First-principles data

Q: What does r2SCAN+rVV10 give for an In4SnSe8(110) slab (#81)?
A: The surface formation energy is 0.61 J/m2.

Task: estimate the r2SCAN+rVV10 result for Ca5Bi2Sb2 (#64).
Answer: unscreened plasma frequency along a 0.38 eV, ω_p (E ∥ b) 0.99 eV, plasma frequency ω_p along c 1.12 eV and maximum plasma frequency over all directions 1.12 eV

Task: estimate the r2SCAN+U result for Sr2FePdO6 (#12).
Answer: volume 12.1 Å³/atom

Q: What does r²SCAN give for TiW7 (#229)?
A: The magnetic moment is 0.00 μB per atom.

Q: What does Boltzmann equation in r2SCAN give for CaMgGe2O6 (C2/c)?
A: The wave-like tunneling fraction of the lattice thermal conductivity at 300 K from the Boltzmann transport equation with r2SCAN is 8.66 %, the r2SCAN Boltzmann-transport lattice thermal conductivity anisotropy (highest/lowest direction) at 300 K is 1.69, the lattice contribution to the thermal conductivity along the least conducting axis at 300 K, calculated by solving the BTE with the r²SCAN functional is 4.40 W/(m·K), the average relative linewidth ⟨Γ/ω⟩ at 300 K from the r2SCAN phonon Boltzmann equation is 1.67 % and the Tr(κ_L)/3 (r2SCAN, T = 300 K) is 5.7 W/(m·K).

Q: What does HSE give for perovskite terbium manganite (remark: 4f levels left out)?
A: The calculated band-gap energy is 2.71 eV.
In experiments on it, the smallest direct gap is 1.7 eV (single crystal, 295 K, ellipsometry).

Q: What does r2SCAN+rVV10 give for MgAuInSe3 (#8)?
A: The formation energy from the elements is -0.69 eV/atom.

Q: What does r2SCANh give for B4 zinc monoxide?
A: The calculated band-gap energy is 2.15 eV.
When it is measured, the band gap is 3.2 eV (wurtzite).

Task: estimate the Boltzmann equation in r2SCAN result for Ca2ZrO4 (#55).
Answer: wave-like tunneling fraction of the lattice thermal conductivity at 300 K from the Boltzmann transport equation with r2SCAN 5.13 %, r2SCAN anisotropy ratio (max/min) of the lattice thermal conductivity κ_L at 300 K 2.09, smallest principal value of the lattice thermal conductivity tensor at 300 K calculated with the r²SCAN functional 6.38 W/(m·K), mode-averaged phonon linewidth normalized by frequency at 300 K with the r2SCAN meta-GGA 2.0 % and orientation-averaged phonon thermal conductivity at 300 K from r²SCAN Boltzmann transport calculations 8.83 W/(m·K)

Task: estimate the Boltzmann equation in r2SCAN result for Mg3ZnTe4 (P-43m).
Answer: wave-like tunneling fraction of the lattice thermal conductivity at 300 K from the Boltzmann transport equation with r2SCAN 0.99 %, r2SCAN Boltzmann-transport lattice thermal conductivity anisotropy (highest/lowest direction) at 300 K 1.00, lattice contribution to the thermal conductivity along the least conducting axis at 300 K, calculated by solving the BTE with the r²SCAN functional 11.65 W/(m·K), mode-averaged phonon linewidth normalized by frequency at 300 K with the r2SCAN meta-GGA 0.9 % and orientation-averaged phonon thermal conductivity at 300 K from r²SCAN Boltzmann transport calculations 11.65 W/(m·K)

Task: estimate the HSE result for clinopyroxene CaFeSi2O6 (remark: with a line 86% as strong at 1036 cm⁻¹).
Answer: position of the strongest IR peak (HSE06) 873 cm⁻¹

Q: What does Meep, on r2SCAN give for Nb3O (R-3c)?
A: The photomask dense-line image contrast is 91.8 % and the two-pitch best-focus delta of the mask is 13.0 nm.

Q: What does HSE give for defect chalcopyrite zinc gallium sulfide?
A: The calculated band-gap energy is 3.55 eV.

Q: What does r²SCAN give for a GdCdSn(30-32) slab (#189)?
A: The surface formation energy is 0.79 J/m2.

Task: estimate the r2SCAN+U result for NiPdTeO6 (#102).
Answer: formation energy from the elements -1.01 eV/atom

Task: estimate the r²SCAN result for SrBiVO5 (P-1).
Answer: magnetic moment 0.00 μB per atom